GW (G0W0 from r²SCAN) run on triclinic Ti12Li2O25 (P1) finished: theoretical band gap = 4.89 eV
r²SCAN run on In2GeTe (I-42d), (110) surface finished: surface energy = 0.45 J/m^2
HSE run on wurtzite InP finished: theoretical band gap = 1.48 eV [observed: InP (P63mc): band gap = 1.42 eV (nanostructure, 300 K, photoluminescence)]
r²SCAN run on rhombohedral Zr5Y3O3N4 (R3m) finished: cell volume per atom = 13.7 Å³ per atom
HSE run on Li2TeO4 (P21/c) finished: theoretical band gap = 4.26 eV
r²SCAN run on orthorhombic WYN2(103) slab (Pnma) finished: electron work function = 3.78 eV
r²SCAN+U run on rhombohedral V2Ca2SrO8 (R-3) finished: formation energy from the elements = -3.05 eV atom⁻¹
r²SCAN run on Co2Al (P4/mmm) finished: theoretical density = 7.06 g/cm³, energy above the lowest-energy combination of other phases = 40 meV/atom, energy of cohesion = 4.67 eV atom⁻¹, total DOS at the Fermi energy = 0.54 per eV per atom
ensemble Monte Carlo (on r²SCAN's valleys corrected by HSE06) run on chalcopyrite MgGeP2 finished: electron drift velocity vd at E = 100 kV/cm = 0.86 10⁷ cm/s
TASK run on defect chalcopyrite CdIn2Se4 (I-4) finished: theoretical energy difference ΔEg between the smallest direct and fundamental band gaps in TASK = 0.00 eV
phonons at Γ and the response to a field (r²SCAN) run on MgAgAs-type PtTiGe finished: static relative permittivity supplied to AMSET = 22.5, effective polar optical phonon energy = 32 meV
r²SCAN+U run on cubic Ni2GeO4 (Fd-3m) finished: theoretical density = 6.03 g/cm³, energy above the lowest-energy combination of other phases = -49 meV/atom
GGA-PBEsol run on YCuIn2 (I4/mmm) finished: elastic shear modulus = 45 GPa, elastic modulus = 112 GPa
Boltzmann equation in r²SCAN+rVV10, with Te's mass set to 32.1 run on tetragonal SnBeCu2Te4 (I-4), temperature: 300, mass of: Te, mass: 32.1 finished: relative coherence contribution to the lattice thermal conductivity at 300 K (BTE, r2SCAN, one element's mass changed) = 0.94 %, four-phonon scattering fraction for heat-carrying modes at 300 K from the Boltzmann transport equation with r2SCAN and an altered atomic mass for one element = 12.1 %, mean free path above which phonons carry half of the heat at 300 K (Boltzmann transport equation, r²SCAN, altered mass for one element) = 293.7 nm, lattice thermal conductivity along the a axis at 300 K from the Boltzmann transport equation in r2SCAN with the atomic mass of one element changed = 9.75 W m⁻¹ K⁻¹, b-axis lattice thermal conductivity at 300 K (BTE, r2SCAN) with the atomic mass of one element changed = 9.75 W m⁻¹ K⁻¹, κL along c at 300 K (r2SCAN BTE, mass of one atomic species changed) = 9.04 W m⁻¹ K⁻¹
r²SCAN run on cubic TaAg3S4 (P-43m) finished: incompressibility = 24 GPa
Boltzmann equation in r²SCAN+rVV10, with Cd's mass set to 200.6 run on tetragonal In2BeCd4Te8 (I-4m2), temperature: 300, mass of: Cd, mass: 200.6 finished: relative coherence contribution to the lattice thermal conductivity at 300 K (BTE, r2SCAN, one element's mass changed) = 3.32 %, four-phonon scattering fraction for heat-carrying modes at 300 K from the Boltzmann transport equation with r2SCAN and an altered atomic mass for one element = 14.5 %, mean free path above which phonons carry half of the heat at 300 K (Boltzmann transport equation, r²SCAN, altered mass for one element) = 53.8 nm, lattice thermal conductivity along the a axis at 300 K from the Boltzmann transport equation in r2SCAN with the atomic mass of one element changed = 2.21 W m⁻¹ K⁻¹, b-axis lattice thermal conductivity at 300 K (BTE, r2SCAN) with the atomic mass of one element changed = 2.21 W m⁻¹ K⁻¹, κL along c at 300 K (r2SCAN BTE, mass of one atomic species changed) = 2.32 W m⁻¹ K⁻¹
r²SCAN run on ZrTa2C2 (Immm) finished: theoretical density = 11.36 g/cm³, energy above the lowest-energy combination of other phases = 50 meV/atom, energy of cohesion = 8.14 eV atom⁻¹, total DOS at the Fermi energy = 0.29 per eV per atom
HSE run on orthorhombic PuSr3N4 (Fmm2) finished: birefringence at 248 nm from the HSE06 band structure = 1.267, real part of the complex refractive index at 248 nm from HSE06 bands = 2.59
r²SCAN+rVV10 run on monoclinic SnLi2Se3 (Cc) finished: incompressibility = 30 GPa
r²SCAN run on La3Sb5O12 (I-43m) finished: magnetic moment = 0.00 Bohr magnetons per atom
r²SCAN with the gap of VASP's G0W0 from r²SCAN, with independent particles run on ZnCr2O4 (Fd-3m), gap: G0W0, wavelength: 193, period: 100, width: 30, height: 150 finished: thin-film refractive index (n) at λ = 193 nm = 2.84, film k at 193 nm = 0.56
r²SCAN run on alpha-GaN(10-10) slab finished: surface energy = 1.87 J/m^2
r²SCAN, quasi-harmonic to first order run on tetragonal Ni4TiP2 (P42/mnm) finished: r²SCAN orientation-averaged coefficient of linear thermal expansion at 300 K = 11.0 10⁻⁶/K, average linear thermal expansion coefficient from 300 to 1000 K calculated with r2SCAN = 12.1 10⁻⁶/K, r2SCAN-calculated mean Grüneisen constant at 300 K = 2.08, (∂P/∂T)_V at 300 K (r2SCAN) = 6.75 MPa/K
GGA-PBEsol run on HfZnGa (P-6m2) finished: elastic shear modulus = 85 GPa, elastic modulus = 210 GPa
HSE06+D3 run on hexagonal CaOHCl (P63mc) finished: formation energy from the elements = -2.34 eV atom⁻¹
r²SCAN+D4 run on orthorhombic SiTe (Pnma) finished: theoretical density = 4.81 g/cm³, energy above the lowest-energy combination of other phases = 349 meV/atom
r²SCAN run on orthorhombic Ga3Nb2 (Fdd2) finished: cell volume per atom = 15.9 Å³ per atom
HSE run on monoclinic ScNaGe2O6 (C2/c) finished: theoretical Eg^dir = 5.70 eV
Boltzmann equation in the hybrid HSE06+D3 run on tetradymite-type Sb2Te2Se (R-3m), temperature: 300 finished: average phonon linewidth-to-frequency ratio at 300 K from the Boltzmann transport equation with HSE06 = 2.51 %, coherence fraction κC/κL at 300 K (HSE06, BTE) = 5.96 %
HSE run on stillwellite-type LaSiBO5 (P31) finished: theoretical Eg^dir = 7.24 eV, theoretical band gap including spin-orbit coupling = 7.23 eV, theoretical density = 4.65 g/cm³, energy above the lowest-energy combination of other phases = -23 meV/atom
r²SCAN run on Ti3TaN2 (Cmcm) finished: ωp,mid/ωp,max (principal values) = 0.59, integrated solar absorptance A_sol of an optically flat surface = 45 %, visible light transmittance of a film 10 nm thick = 23 %, −ε1/ε2 at 633 nm = 0.00, reflectance at 633 nm = 53 %, 633 nm reflectivity contrast between light polarizations = 1 points
Boltzmann equation in the hybrid HSE06 run on orthorhombic ZnSeO3 (Pnma), temperature: 300 finished: average κL at 300 K (HSE06, BTE) = 1.38 W m⁻¹ K⁻¹, HSE06-BTE phonon thermal conductivity at 300 K, minimised over all directions = 1.19 W m⁻¹ K⁻¹, κL,max/κL,min at 300 K (HSE06, BTE) = 1.31, average phonon linewidth-to-frequency ratio at 300 K from the Boltzmann transport equation with HSE06 = 7.04 %, coherence fraction κC/κL at 300 K (HSE06, BTE) = 32.98 %